{"formula": "Ru4WTa5", "sg": "P4/mmm", "xc": "DFT-PBEsol", "frequency of the lowest Γ-point optical mode (negative values denote imaginary frequencies) [cm-1]": 48.30}
{"formula": "wurtzite SiGe", "sg": "P63mc", "xc": "DFT-r2SCAN", "unit cell dimension a [Å]": 3.904, "unit-cell parameter c [Å]": 6.453, "volumetric mass density [g cm⁻³]": 3.928, "avg. NN distance r_NN [Å]": 2.396, "average distance from Ge to its 4 nearest neighbors [Å]": 2.400}
{"formula": "SnRuMnTi(110) slab", "sg": "F-43m", "case": "8.7 Å thick layer", "xc": "DFT-r2SCAN", "remark": "doubtful", "magnetization M [μB/atom]": 0.64}
{"formula": "TiTlCs2Cl6", "sg": "R-3", "case": "neutral Cl vacancy (V_Cl), 30-atom simulation cell, with respect to the elemental phases", "xc": "PET-OMat-S (machine-learned potential)", "defect formation enthalpy ΔH_f [eV]": 2.94}
{"formula": "W2Ba3O9", "sg": "R-3m", "case": "Cs substituting for Ba (Cs_Ba) (site 2 of 2), site fraction 1/6", "xc": "DFT-r2SCAN", "unit cell dimension a [Å]": 5.764, "unit-cell parameter c [Å]": 21.51, "average distance from the impurity site to the 12 nearest atoms [Å]": 3.041, "ΔV_atom/V_atom [%]": 3.714}
{"formula": "BiSnAg8Ba4As6", "sg": "I-42m", "xc": "optPBE-vdW", "remark": "doubtful: it includes the strain energy of another functional's geometry", "alloy formation enthalpy from the P-4m2 parent compounds Ba2Ag4BiAs3 and Ba2Ag4SnAs3 [meV/atom]": 2.110}
{"formula": "NiMn3(10-10) slab", "sg": "P63/mmc", "case": "12.8 Å thick layer", "xc": "DFT-r2SCAN", "work function Φ [eV]": 4.87}
{"formula": "Mn2Ti3", "sg": "P4/mmm", "case": "Cd substituting for Mn (Cd_Mn) (site 1 of 2), site fraction 1/16", "xc": "BEEF-vdW", "average DOS within approximately ±0.4 eV of the Fermi level [states/eV per atom]": 1.166, "spin polarization near the Fermi level [%]": -16.99, "total magnetic moment per cell [μ_B]": 3.535, "maximum atom-resolved spin moment [μ_B]": 0.741}
{"formula": "Y4Ge2N", "sg": "I4/mmm", "case": "Si substituting for Ge (Si_Ge), site fraction 1/10", "xc": "DFT-r2SCAN", "substitutional energy [eV]": 0.40}
{"formula": "AlCo2Si2", "sg": "P-3m1", "case": "vanadium substituting for Al, site fraction 1/6", "xc": "DFT-PBEsol", "substitutional energy [eV]": 0.74}
{"formula": "AlYCO", "sg": "R-3m", "xc": "DFT-PBEsol", "hole effective mass m_h* harmonically averaged over directions [m_0]": 0.403, "Voigt–Reuss–Hill shear modulus [GPa]": 108.2, "aggregate Young's modulus Y (VRH) [GPa]": 265.6, "elastic stiffness constant C11 [GPa]": 311.0, "elastic stiffness constant C12 [GPa]": 76.96}
{"formula": "In2NiCa(001) slab", "sg": "Cmcm", "case": "7.5 Å thick layer", "xc": "AM05", "work function Φ [eV]": 3.61}
{"formula": "Yb2Sb4O8BrCl", "sg": "I4/mmm", "xc": "BEEF-vdW", "remark": "doubtful: it includes the strain energy of another functional's geometry", "formation enthalpy [eV atom⁻¹]": -1.81}
{"formula": "NbFeBa2O6", "sg": "P4/mmm", "case": "neutral Fe vacancy (V_Fe), 40-atom simulation cell, with respect to the elemental phases", "xc": "r2SCAN+rVV10", "remark": "not the ground state", "defect formation enthalpy ΔH_f [eV]": 3.56}
{"formula": "PtAg3", "sg": "Pm-3m", "case": "Al substituting for Ag, 1 in 24", "xc": "DFT-HSE06", "substitutional energy [eV]": -1.91}
{"formula": "Cs6Fe2O5", "sg": "Cm", "case": "Al substituting for Fe (site 1 of 2), 1 in 4", "xc": "DFT (LDA)", "total magnetic moment per cell [μ_B]": 3.003, "maximum atom-resolved spin moment [μ_B]": 3.199}
{"formula": "Ga3InP3As", "sg": "R3m", "xc": "DFT-HSE06", "theoretical width of the largest electronic gap close to E_F [eV]": 1.171, "theoretical E_LUMO − E_HOMO [eV]": 1.171}
{"formula": "Al3CuMoNb", "sg": "P63mc", "xc": "DFT-HSE06", "remark": "doubtful: it includes the strain energy of another functional's geometry", "formation enthalpy [eV atom⁻¹]": -0.36}
{"formula": "Zn6S3Se2Te", "sg": "C222", "case": "neutral S vacancy (V_S) (site 1 of 2), 24-atom simulation cell, with respect to the elemental phases", "xc": "WC", "remark": "doubtful: it includes the strain energy of another functional's geometry", "defect formation enthalpy ΔH_f [eV]": 3.73}
{"formula": "IrK2F6", "sg": "P-3m1", "case": "neutral F self-interstitial (F_i), calculated in a cell of 27 atoms", "xc": "DFT-HSE06", "remark": "doubtful", "theoretical width of the largest electronic gap close to E_F [eV]": 2.167}
{"formula": "OsMn4Si", "sg": "P2/m", "xc": "DFT-r2SCAN", "average volume per atom [Å³/atom]": 13.3}
{"formula": "AgBa8As5", "sg": "I-4", "case": "neutral Ag-on-As antisite defect (Ag_As) (site 1 of 2), 28-atom simulation cell, with respect to the elemental phases", "xc": "MS0", "remark": "doubtful: it includes the strain energy of another functional's geometry", "defect formation enthalpy ΔH_f [eV]": 2.95}
{"formula": "Ta2Zr4C5", "sg": "C2/m", "case": "S substituting for C (S_C) (site 2 of 3), site fraction 1/15", "xc": "DFT-PBEsol", "average DOS within approximately ±0.4 eV of the Fermi level [states/eV per atom]": 0.296}
{"formula": "Ag5F3Br2(100) slab", "sg": "C2/m", "case": "10.3 Å thick layer", "xc": "DFT-PBEsol", "surface energy σ [J/m^2]": 0.34}
{"formula": "GeI2", "sg": "R-3m", "case": "neutral Ge vacancy (site 1 of 2), 36-atom cell", "measured": "undoped GeI2 (P-3m1): band gap 2.59 eV (optical measurement)", "xc": "DFT (LDA)", "theoretical width of the largest electronic gap close to E_F [eV]": 1.814, "theoretical E_LUMO − E_HOMO [eV]": 0.000}
{"formula": "CoIr4Ru4", "case": "thin (100)-oriented layer, ~8 Å thick, indexed on the ordered crystal's axes, outermost Ir replaced by Cu", "xc": "DFT-r2SCAN", "average DOS within approximately ±0.2 eV of the Fermi level [states/eV per atom]": 1.011, "spin polarization near the Fermi level [%]": -8.84, "maximum atom-resolved spin moment [μ_B]": 1.882}
{"formula": "Ta3TiMg3N8", "sg": "R-3m", "case": "neutral Mg self-interstitial (Mg_i), calculated in a cell of 30 atoms", "xc": "DFT-r2SCAN", "average DOS within approximately ±0.4 eV of the Fermi level [states/eV per atom]": 0.243}
{"formula": "Cu2Au3Zr3", "sg": "P-62m", "xc": "SevenNet-l3i5 (machine-learned potential)", "remark": "doubtful: it relaxed to a cell whose proportions differ from the given one's by over 8%; without LO-TO splitting", "top zone-centre optical mode [cm-1]": 218}
{"formula": "CoIr8(110) slab", "sg": "I4/mmm", "case": "11.4 Å thick layer", "xc": "DFT-PBEsol", "average DOS within approximately ±0.2 eV of the Fermi level [states/eV per atom]": 1.143}
{"formula": "SnPbSe2", "case": "neutral Pb-on-Se antisite defect (Pb_Se) (next to 3 Pb) in a sheet, calculated in a cell of 36 atoms", "xc": "DFT (LDA)", "remark": "doubtful", "total magnetic moment per cell [μ_B]": 0.141, "maximum atom-resolved spin moment [μ_B]": 0.008}
{"formula": "Zn8Ir(100) slab", "sg": "I4/mmm", "case": "4.1 Å thick layer", "xc": "DFT-r2SCAN", "average DOS within approximately ±0.2 eV of the Fermi level [states/eV per atom]": 0.334}
{"formula": "MgGeSb2", "sg": "P3m1", "xc": "DFT-PBEsol", "average volume per atom [Å³/atom]": 31.3}